Calculated properties

compound; space group; system; theory; remark; result; measured
hexagonal LaNiSn; P-62m, no. 189; -; vdW-DF2; -; V/N 25 A^3/atom; -
tetragonal NaCd2InSe4; I-42m, no. 121; at the lattice parameters of AgCd2InSe4; HSE12s; -; calculated E_g (direct) 2.229 eV; -
cubic YbPt; Pm-3m, no. 221; biaxially strained by -1.2% in the (111) plane; MGGAC; -; "near-Fermi-level density of states (DOS, window half-width ≈ 0.2 eV) 0.283 states/eV per atom; Fermi-surface average of v_F 3.464 10⁵ m/s"; -
Zr6NO; R-3; -; r²SCAN; -; V/N 18 A^3/atom; -
triclinic C12H4I4Se2S4; P-1, no. 2; at 4 gigapascals; ωB97X; -; calculated energy band gap 3.7 eV; -
orthorhombic W2Mo3Ni; Pmmm, no. 47; -; PBEsol; -; lowest q = 0 optical phonon frequency ν_opt (minus sign if imaginary) -90.58 1/cm; -
Ni2CuAl; P4/mmm; -; HSE06; doubtful: it includes the strain energy of another functional's geometry; E_f -0.4 eV per atom; Ni2CuAl (alloy, Pm-3m): formation enthalpy = -155.6 kJ/mol (high-temperature direct reaction calorimetry)
monoclinic CrSeBr; C2/m, no. 12; at the lattice parameters of CrTeBr; rVV10; -; "directionally averaged hole effective mass (harmonic mean) 2.073 mₑ; largest local spin magnetic moment μ_spin 3.048 μ_B"; -
cubic CdScPdNi; P-43m, no. 215; -; PBEsol; -; "near-Fermi-level density of states (DOS, window half-width ≈ 0.4 eV) 0.564 states/eV per atom; total energy with respect to the F-43m-ordered phase 22.42 meV per atom"; -
LaCeCu2Ge2; P-6m2; -; PBEsol; -; E_f -0.6 eV per atom; -
Cs2NaScCl6 double perovskite; Fm-3m; +2% biaxial strain in the (001) plane; PET-MAD-S 1.6 (machine-learned potential); -; "E_strain 3.296 meV per atom; avg. in-plane stress (+ = tension) 0.854 GPa"; -
orthorhombic Ir3NiSi2; Ibam, no. 72; -; LAK; doubtful: it includes the strain energy of another functional's geometry; total energy with respect to the P-4m2-ordered phase 15.20 meV per atom; -
ZnGeAs2; P-4m2; -; vdW-DF; -; "C33 78.99 GPa; C44 39.15 GPa; Poisson's ratio (Hill) 0.247; v_L (polycrystal) 4.376 km/s; transverse elastic wave velocity in the polycrystal 2.535 km/s; Debye temperature Θ_D from the average sound velocity 284.3 K"; ZnGeAs2 (I-42d): transverse speed of sound = 2.73 km/s, Debye temperature = 263 K (from elastic constants)
tetragonal Mo3Pt5; P4/mmm, no. 123; -; vdW-DF-cx; -; near-Fermi-level density of states (DOS, window half-width ≈ 0.2 eV) 0.740 states/eV per atom; -
C10H16N4O4; P21/c; at 3 GPa; r2SCAN+D3(BJ); without LO-TO splitting; highest optical phonon frequency at Γ 3263 1/cm; -
Cr7Ge; Pm-3; -; r²SCAN; -; V/N 12 A^3/atom; -
rhombohedral AuRhO2; R-3m, no. 166; +5.4% [1-100]/[0001] shear strain; PBEsol; -; "E_strain 3.740 meV per atom; shear component of the stress tensor 1.800 GPa"; -
tetragonal YOI; P4/nmm, no. 129; -; rVV10; -; E_f -3.0 eV per atom; -
orthorhombic ordered Mg0.5Zn0.5Se; Fdd2, no. 43; -; HSE06; -; calculated energy band gap 3.0 eV; -
hexagonal BaRh3Sn2; P6/mmm, no. 191; biaxially strained by -2% in the (11-20) plane; PBEsol; -; avg. in-plane stress (+ = tension) -5.311 GPa; -
trigonal BiMn2F9; P-3m1, no. 164; -; HSE06; -; calculated energy band gap 0.0 eV; -
monoclinic CuFeO2; C2/m, no. 12; -; SevenNet-0 (machine-learned potential); doubtful; Debye temperature Θ_D from the average sound velocity 373.9 K; -
La4InGa3O12; P-1; -; r2SCANh; -; calculated E_g (direct) 5.003 eV; -
tetragonal ordered Sc2Rh4ZnIn0.5Ga0.5; I4/mmm, no. 139; -; PET-OMat-S (machine-learned potential); -; "C44 72.31 GPa; Poisson's ratio (Hill) 0.304; v_L (polycrystal) 5.195 km/s; transverse elastic wave velocity in the polycrystal 2.756 km/s; Debye temperature Θ_D from the average sound velocity 366.9 K"; -
hexagonal RbTlSc2Se4; P-6m2, no. 187; -; PBEsol; -; static dielectric constant ε_0 19; -
TaSnTeS2Se; Cm; -; r2SCAN+rVV10; -; near-Fermi-level density of states (DOS, window half-width ≈ 0.4 eV) 0.316 states/eV per atom; -
orthorhombic CaScAl4; Pmma, no. 51; -; SevenNet-l3i5 (machine-learned potential); -; E_f -0.4 eV per atom; -
trigonal Mn2FeNi9; P-3m1, no. 164; -; PBEsol+DMFT; -; calculated energy band gap 0.0 eV; -
tetragonal CoCu3; I4/mmm, no. 139; -; HISS; -; "near-Fermi-level density of states (DOS, window half-width ≈ 0.2 eV) 0.217 states/eV per atom; degree of spin polarisation around E_F -5.84 %; largest local spin magnetic moment μ_spin 1.949 μ_B"; -
cubic EuPd5; F-43m, no. 216; -; PET-OMat-S (machine-learned potential); -; "Voigt–Reuss–Hill shear modulus 35.35 GPa; polycrystalline Young's modulus (Hill) 95.77 GPa; C11 149.3 GPa; C12 89.80 GPa; C44 39.66 GPa; Poisson's ratio (Hill) 0.354"; -
orthorhombic Mg3HfTi2Ni6; Cmmm, no. 65; -; r²SCAN; -; near-Fermi-level density of states (DOS, window half-width ≈ 0.4 eV) 0.666 states/eV per atom; -
monoclinic Y2Re2CSi2; C2/m, no. 12; -; PBEsol; -; V/N 17 A^3/atom; -